Computed values

marcasite-type RuAs₂ (Pnnm), uniaxial [010] strain of -1.5% by GW (G0W0@PBE) => calculated band gap 0.82 eV [measured: unstrained RuAs2 (Pnnm): optical gap = 0.8 eV (powder, 295 K, approximate, diffuse reflectance)]
InPS₄ (I4̄), biaxial ε_∥ = +0.75%, (100) plane by DFT (r2SCAN) => calculated band gap 2.84 eV [measured: unstrained InPS4 (I-4): band gap = 3.44 eV]
LuIn3 (Pm-3m), -1.2% biaxial strain in the (001) plane by DFT (LDA) => calculated band gap 0.00 eV [measured: unstrained LuIn3 (AuCu3 type, Pm-3m): band gap = 0 eV (a metal, no gap)]
Ta₂ScLuO₈ (Cm) by DFT-PBEsol => calculated band gap 3.60 eV
MgO, biaxial ε_∥ = +2.4%, (001) plane by PBE0@PBE => calculated band gap 6.54 eV [measured: unstrained MgO (NaCl type, Fm-3m): band gap = 8.0 eV]
ZrHfN₂F₂ (P4̄m2), uniaxial [110] strain of +1% by DFT-PBE => calculated band gap 3.32 eV
Cs2CdPbF6 (Fm-3m) by hybrid DFT (HSE06) => calculated band gap 5.14 eV
TiZrBa₂O₆ (Fm3̄m), uniaxial [110] strain of +1% by DFT (r2SCAN) => calculated band gap 2.76 eV [measured: unstrained TiZrBa2O6 (alloy, Pm-3m): band gap = 3.3 eV (diffuse reflectance)]
SnZrPb₂O₆ (R3m) by HSE06@PBE (remark: doubtful: the step to a band edge, which was taken from another method's bands, may not hold here) => calculated band gap 4.40 eV
HfSnO₄ (Cmmm) by RPBE => calculated band gap 1.73 eV
TaVC₂ (R3̄m), biaxial ε_∥ = +1%, (0001) plane by optB86b-vdW => calculated band gap 0.00 eV
phenacite-type Ge₃N₄, biaxial ε_∥ = -3.6%, (0001) plane by HSE06@PBE => calculated band gap 4.00 eV